With PBE, we obtain for HfGeSi₂O₈ (Pmm2, orthorhombic) (2 + 2 superlattice) an effective mass of electrons of 0.40 m₀.
Calculations on a two-dimensional crystal of PtTe (two layers, turned 180°, Te over Te) with rev-vdW-DF2 yield a computed band gap Eg of 0.0 eV.
With r2SCAN, we obtain for cubic BaTiO₃ (Pm3̄m, cubic) an effective mass of electrons of 0.64 m₀. Experiment gives BaTiO3 (P4mm) an electron mass of 6.5 m_e.
Calculations on alpha-ThSi2-type LaGe₂ with PBE yield a density of 6.458 g/cm3, a mean distance to the closest neighbouring atom of 2.803 angstrom, a lattice constant a of 4.303 angstrom, a unit cell dimension c of 15.78 angstrom and a mean nearest-neighbour (NN) distance of germanium for a coordination number of 3 of 2.559 angstrom. Experimentally, it has a density of 7.059 g/cm³ (α-ThSi2 type, pycnometric) and a = 4.321, c = 14.209 Å (α-ThSi2 type).
With WC, we obtain for PtCoSi₂ (Pmc2₁, orthorhombic) a DOS within ~0.4 eV of EF of 0.264 states/eV per atom.
Calculations on Ge2TeS3 (C2) with PBE yield a density of 3.562 g/cm3, a mean distance to the closest neighbouring atom of 2.318 angstrom, a lattice constant a of 10.87 angstrom, a lattice constant b of 5.852 angstrom, a unit cell dimension c of 6.245 angstrom and a β angle of the conventional unit cell of 120.0 deg.
Calculations on a two-dimensional crystal of LuTlPI (two layers, turned 180°, Tl over I) with rev-vdW-DF2 yield a computed band gap Eg of 1.5 eV.
Calculations on Mg₃Sn₃S₄Se₂ (P2/m, monoclinic) (1 + 1 superlattice) with PBE yield a mean nearest-neighbour (NN) distance of tin for a coordination number of 6 of 2.834 angstrom and a mean nearest-neighbour (NN) distance of magnesium for a coordination number of 6 of 2.834 angstrom.
Calculations on a sheet of GaSe (two layers, parallel, Se over a hollow) with HSE06@PBE yield an electron affinity (EA) of 3.7 eV.
Calculations on Sr₂TiRuO₆ (P4/mmm, tetragonal) with PBE yield a lattice constant a of 3.925 angstrom, a unit cell dimension c of 7.965 angstrom, a density of 5.685 g/cm3, a mean distance to the closest neighbouring atom of 2.121 angstrom and a mean nearest-neighbour (NN) distance of strontium for a coordination number of 12 of 2.789 angstrom.
With HSE06, we obtain for a sheet of CoI2 (two layers, parallel, I over I) a total magnetic moment per atom of 0.3 μB/atom.
With HSE03, we obtain for a sheet of WSeTe (two layers, parallel, Se over a hollow) (remark: doubtful) an electron affinity (EA) of 3.2 eV.
Calculations on NaAgIn₂Se₄ (I4̄, tetragonal) (1 + 1 superlattice) with LDA yield a hole effective mass (harmonic mean over directions) of 0.261 m₀.
With PET-OMat-S (machine-learned potential), we obtain for TiCo₂Al (P4/mmm, tetragonal) an enthalpy of formation of -0.5 eV per atom. Experiment gives TiCo2Al (Fm-3m) a formation enthalpy of -0.57 eV/atom (powder, 298 K, high-temperature direct synthesis calorimetry).
Calculations on Mg₃In₃SiGe (Pm, monoclinic) (1 + 1 superlattice) with RPBE yield an enthalpy of formation of 0.0 eV per atom.
Calculations on ordered GaAl₀.₅In₀.₅O₃ (Cm, monoclinic) (1 + 1 superlattice) with PBEsol yield an effective mass of electrons of 0.25 m₀.
With HSE03, we obtain for a two-dimensional crystal of CuI (two layers, parallel, I over Cu) an ionization potential of 5.4 eV.
With PBE, we obtain for InSn (P4/mmm) (1 + 1 superlattice) a c-axis resistivity scaling figure of merit (ρ0λ) of 7.478 10⁻¹⁶ Ω m².
With PBE, we obtain for WMoCo₃Ni₃ (P6̄m2, hexagonal) (1 + 1 superlattice) a density of 11.22 g/cm3, a mean distance to the closest neighbouring atom of 2.515 angstrom, a lattice constant a of 5.101 angstrom, a unit cell dimension c of 4.153 angstrom, a mean nearest-neighbour (NN) distance of cobalt for a coordination number of 12 of 2.546 angstrom and a mean nearest-neighbour (NN) distance of nickel for a coordination number of 12 of 2.545 angstrom.
Calculations on a sheet of CoCl2 (two layers, parallel, Cl over Cl) with LDA yield a total magnetic moment per atom of 1.0 μB/atom.
Calculations on Pb₃CdTe₄ (C2/m, monoclinic) with PBEsol yield an enthalpy of formation of -0.3 eV per atom.
Calculations on TaVNb2C2N2 (Pm) (1 + 1 superlattice) with PBEsol yield a DOS within ~0.4 eV of EF of 0.560 states/eV per atom.
Calculations on a sheet of InGaSeTe (two layers, parallel, Se over Te) with PBE+D3(BJ) yield a lattice constant a of 4.035 angstrom, a mean distance to the closest neighbouring atom of 2.638 angstrom, a thickness t measured between outermost atomic centres of 14.36 angstrom and a spacing d between monolayer centers in the bilayer of 9.107 angstrom.
With revPBE+D3(BJ), we obtain for a two-dimensional crystal of SnSeTe (two layers, turned 180°, Te over Se) a DOS within ~0.2 eV of EF of 0.371 states/eV per atom and a bilayer E_bind per unit area of 0.344 J/m2.